Task: estimate the HSE06+D3 result for sphalerite zinc telluride.
Answer: calculated least direct gap 2.43 eV, calculated band gap with spin-orbit coupling 2.12 eV, density 5.81 g/cm³ and energy above competing phases -322 meV/atom
As measured, it has a band gap of 2.28 eV (zincblende, 300 K), a band gap of 2.26 eV and a density of 5.636 g/cm³ (300 K).

Q: What does HSE06 give for LiCa3ErO5 (C2) (remark: 4f levels left out)?
A: The calculated least direct gap is 5.54 eV.

Task: estimate the HSE06 result for Ba4HfO6 (R-3c).
Answer: calculated least direct gap 4.51 eV

Q: What does HSE06 give for NaSrTiTaN4 (P4/nmm)?
A: The calculated least direct gap is 1.34 eV.

Q: What does HSE06 give for copper chromate (P21/m)?
A: The calculated least direct gap is 2.90 eV.

Task: estimate the HSE06 result for AgAsS (Pnma).
Answer: calculated least direct gap 0.71 eV

Task: estimate the HSE06 result for Ba3PO4N (P21/c).
Answer: calculated least direct gap 4.67 eV and calculated band gap with spin-orbit coupling 4.63 eV

Task: estimate the HSE06 result for PtSnS4 (P-3m1).
Answer: calculated least direct gap 2.28 eV and calculated band gap with spin-orbit coupling 1.62 eV

Q: What does HSE06 give for HgCd2ZnO4 (Pmn21)?
A: The calculated least direct gap is 0.75 eV and the calculated band gap with spin-orbit coupling is 0.72 eV.

Q: What does GGA-PBEsol give for LiCaLuMgS4 (P2/m)?
A: The calculated least direct gap is 2.08 eV.

Q: What does HSE06 give for yttrium sesquiselenide (Pnma)?
A: The calculated least direct gap is 1.05 eV and the calculated band gap with spin-orbit coupling is 0.98 eV.

Q: What does HSE06 give for Li2MgB4C4 (P21/m)?
A: The calculated least direct gap is 1.38 eV.

Q: What does HSE06 give for scheelite-type hafnium germanate?
A: The calculated least direct gap is 6.36 eV and the calculated band gap with spin-orbit coupling is 6.20 eV.

Q: What does HSE06 give for NiPdP4 (P-1)?
A: The calculated least direct gap is 1.27 eV and the calculated band gap with spin-orbit coupling is 0.85 eV.

Q: What does HSE06 give for KAg2PS4 (I-42m)?
A: The calculated least direct gap is 3.06 eV, the calculated band gap with spin-orbit coupling is 2.39 eV, the density is 3.70 g/cm³ and the energy above competing phases is -19 meV/atom.
As measured, KAg2PS4 (I-42m) has an optical gap of 2.92 eV (at an unstated temperature, from a Tauc plot).

Q: What does r2SCAN+rVV10 give for cobalt monoselenide (F-43m)?
A: The calculated least direct gap is 0.98 eV.